## rhombohedral Sr2ZrTeO6 (R-3, #148)
r²SCAN results
formation enthalpy: -2.68 eV atom⁻¹

## orthorhombic TlCuZrSe3 (Cmcm, #63)
HSE results
magnetic moment: 0.00 μ_B/atom

## rhombohedral PrNiO3 (R-3c, #167)
r²SCAN results
density: 7.42 g/cm3
energy above the lowest-energy combination of other phases: -111 meV per atom
DOS at the Fermi level: 0.11 per eV per atom

## orthorhombic indium oxyhydroxide (Pmn21, #31)
r²SCAN results
optical dielectric constant calculated with r2SCAN: 3.91

## ferroelectric lithium tantalate (R3c, #161)
HSE results
mean atomic volume: 10.5 A^3/atom
observed: volume 10.57 Å³/atom (293 K, diffraction)

## tetragonal CaMg2SbN (P4/mmm, #123)
LAK results
formation enthalpy: -0.75 eV atom⁻¹

## tetragonal bismuth oxybromide (P4/nmm, #129)
r²SCAN results
electronic contribution to the dielectric constant: 5.70
lowest optical phonon frequency at Γ: 53 cm^-1
highest zone-centre phonon wavenumber with the longitudinal-optical (LO) correction: 522 cm^-1
lowest principal value of static ε_r: 7.26

## orthorhombic AsPS4 (C2221, #20)
the Bethe-Salpeter equation (on r²SCAN's bands) results
E_b^BSE (lowest singlet exciton): 0.324 eV
energy of the first non-dark singlet exciton relative to the lowest singlet: 0.000 meV
singlet–triplet exchange splitting of the lowest exciton: 111.2 meV